{"compound": "WMoSTe3", "space_group": "P3m1", "system": "-2% uniaxial strain along [11-20]", "method": "DFT-LDA", "remark": "doubtful", "electron effective mass [m₀]": 0.50}
{"compound": "MoSe2", "system": "sheet", "method": "DFT (PBE)", "lowest zone-centre optic mode frequency (negative when imaginary) [cm⁻¹]": 155.6}
{"compound": "HgZn₂Sn", "space_group": "F4̄3m, #216", "system": "at 1 GPa", "method": "DFT (PBE)", "DOS near EF (about ±0.2 eV) [states/eV per atom]": 0.369, "Fermi-surface average of vF [10⁵ m/s]": 11.54}
{"compound": "TaNbC₂", "space_group": "P4/mmm, #123", "method": "optB88-vdW", "DOS near EF (about ±0.2 eV) [states/eV per atom]": 0.338, "Fermi-surface average of vF [10⁵ m/s]": 8.615}
{"compound": "Ti₂CoCu", "space_group": "P4/mmm, #123", "system": "+1% isotropic strain within the (100) plane", "method": "SevenNet-0 (machine-learned potential)", "energy relative to the unstrained structure [meV/atom]": 0.004, "mean in-plane normal stress in the tension-positive convention [GPa]": -0.055}
{"compound": "Cs₂BiSbTe₄", "space_group": "C2/m, #12", "method": "DFT (PBEsol)", "remark": "doubtful", "reciprocal of the direction-averaged inverse hole effective mass [m₀]": 0.704}
{"compound": "monoclinic Bi₂O₃", "method": "DFT (r2SCAN)", "calculated smallest direct gap [eV]": 2.917, "lab value": "Bi2O3 (β, tetragonal, P-421c): band gap = 2.58 eV"}
{"compound": "Fe₅Co₆Pt₂Cu", "space_group": "P4mm, #99", "method": "EAM (force field)", "B0 [GPa]": 203}
{"compound": "PbHfN₂", "space_group": "P4/nmm, #129", "method": "DFT (r2SCAN)", "electron effective mass [m₀]": 0.23}
{"compound": "ZrSiS", "space_group": "P4/nmm, #129", "method": "PBE+D3(BJ)", "calculated bandgap energy [eV]": 0.0, "lab value": "band gap = 0 eV (tetragonal layered, metallic, no gap)"}
{"compound": "SnGe₂Si₃N₈", "space_group": "C2, #5", "method": "DFT-LDA", "calculated bandgap energy [eV]": 2.4}
{"compound": "rock salt ScN", "space_group": "Fm3̄m, #225", "method": "WC", "Voigt–Reuss–Hill shear modulus [GPa]": 168.5, "E_VRH [GPa]": 400.6, "C11 [GPa]": 431.6, "C12 [GPa]": 105.9, "C44 [GPa]": 172.3, "νH": 0.189}
{"compound": "BN", "space_group": "Fmm2", "system": "-1% uniaxial strain along [010]", "method": "GFN1-xTB (tight binding)", "lowest zone-centre optic mode frequency (negative when imaginary) [cm⁻¹]": 634.6}
{"compound": "KInSe₂", "space_group": "P4̄m2, #115", "method": "optB88-vdW", "calculated smallest direct gap [eV]": 0.713, "lab value": "KInSe2 (C2/c): band gap = 2.71 eV (film, UV/visible spectroscopy)"}
{"compound": "TiWAl₆", "space_group": "P4/mmm, #123", "method": "EAM (force field)", "remark": "doubtful: it relaxed to a cell whose proportions differ from the given one's by over 8%", "C44 [GPa]": 32.28, "νH": 0.362, "vL (polycrystal) [km s⁻¹]": 4.896, "polycrystalline transverse sound velocity [km s⁻¹]": 2.279, "Debye temperature (elastic) [K]": 298.1}
{"compound": "SnSi₄Ge₅", "space_group": "R3m, #160", "system": "+1% isotropic strain within the (112̄0) plane", "method": "DFT (PBE)", "energy relative to the unstrained structure [meV/atom]": 2.004, "mean in-plane normal stress in the tension-positive convention [GPa]": 1.399}
{"compound": "YPd₃Ge", "space_group": "P4mm, #99", "system": "+2% isotropic strain within the (001) plane", "method": "DFT (r2SCAN)", "DOS near EF (about ±0.2 eV) [states/eV per atom]": 0.537, "energy relative to the unstrained structure [meV/atom]": 4.883, "mean in-plane normal stress in the tension-positive convention [GPa]": 2.100}
{"compound": "Ti₂NbC₂N", "space_group": "I4mm, #107", "system": "-4.5% uniaxial strain parallel to [100]", "method": "PET-OMAD-S (machine-learned potential)", "energy relative to the unstrained structure [meV/atom]": 28.48, "uniaxial stress σ (positive in tension) [GPa]": -20.51}
{"compound": "BaSi₂", "space_group": "P6/mmm, #191", "method": "RPBE", "cell volume per atom [Å3/atom]": 26, "lab value": "volume = 26.87 Å³/atom (diffraction)"}
{"compound": "WMoO6", "space_group": "P4cc", "method": "HSE06@PBE", "calculated smallest direct gap [eV]": 2.462}
{"compound": "Ge₃Si", "space_group": "P3m1, #156", "method": "AM05", "formation energy [eV/atom]": 0.0}
{"compound": "Cu₆InAuS₄", "space_group": "R3̄, #148", "system": "-1.5% isotropic strain within the (101̄0) plane", "method": "DFT (PBE)", "remark": "doubtful", "DOS near EF (about ±0.4 eV) [states/eV per atom]": 0.217}
{"compound": "ScAlO₃", "space_group": "R3̄c, #167", "method": "DFT (PBE)", "formation energy [eV/atom]": -3.2}
{"compound": "Bi₇Br₃", "space_group": "C2/m, #12", "system": "at 3 GPa", "method": "DFT (PBEsol)", "longest Br bond length in the first coordination shell [Å]": 3.254, "volume change [%]": -10.39}
{"compound": "Mg₃Zn₂O₅", "space_group": "C2/m, #12", "system": "-0.8% isotropic strain within the (001) plane", "method": "DFT (PBE)", "cell parameter a [Å]": 9.974, "b-axis lattice constant [Å]": 3.007, "lattice parameter c [Å]": 7.425, "crystal density [g/cm³]": 4.838, "mean NN distance [Å]": 2.121, "shortest Mg–X distance (X in the first shell) [Å]": 2.110}
{"compound": "Ni₂MnIn", "space_group": "Fm3̄m, #225", "method": "DFT (r2SCAN)", "DOS near EF (about ±0.2 eV) [states/eV per atom]": 0.722, "Fermi-surface average of vF [10⁵ m/s]": 4.300, "DOS spin polarization near EF [%]": -52.14, "max. atomic spin moment ms [μ_B]": 3.811, "lab value": "ordered moment = 3.7 μB (for Mn, 15 K, XMCD)"}
{"compound": "Ag₄Sn", "space_group": "Ccce, #68", "method": "DFT (PBE)", "crystal density [g/cm³]": 8.676, "mean NN distance [Å]": 2.815, "cell parameter a [Å]": 5.770, "b-axis lattice constant [Å]": 14.48, "lattice parameter c [Å]": 5.040, "average Sn-site bond length (4 nearest neighbors) [Å]": 2.815, "lab value": "Ag4Sn (Mg type (hP2), P63/mmc): density = 10 g/cm³"}
{"compound": "Zr₃Ti₅Si₈", "space_group": "Pmm2, #25", "method": "DFT-LDA", "remark": "doubtful: it includes the strain energy of another functional's geometry", "formation energy [eV/atom]": -0.6}
{"compound": "CoPd₂NiGe₄", "space_group": "Pm, #6", "system": "+1% isotropic strain within the (001) plane", "method": "MACE-MPA-0 (machine-learned potential)", "energy relative to the unstrained structure [meV/atom]": 1.564, "mean in-plane normal stress in the tension-positive convention [GPa]": 1.660}
{"compound": "TaWS₂Se₂", "space_group": "P6̄m2, #187", "system": "-1.5% isotropic strain within the (0001) plane", "method": "r2SCAN+D3(BJ)", "cell parameter a [Å]": 3.262, "lattice parameter c [Å]": 12.68, "crystal density [g/cm³]": 8.344, "mean NN distance [Å]": 2.488, "shortest W–X distance (X in the first shell) [Å]": 2.523, "longest W bond length in the first coordination shell [Å]": 2.523}
{"compound": "PtAuSn8", "space_group": "C222", "method": "DFT (PBE)", "remark": "doubtful", "DOS near EF (about ±0.2 eV) [states/eV per atom]": 0.441}
{"compound": "MoSiC₂", "space_group": "P6₃mc, #186", "system": "+1% isotropic strain within the (0001) plane", "method": "DFT (PBE)", "remark": "doubtful: the average over energy may be far from the value at the Fermi level itself, and can even change the other way", "DOS near EF (about ±0.2 eV) [states/eV per atom]": 0.343}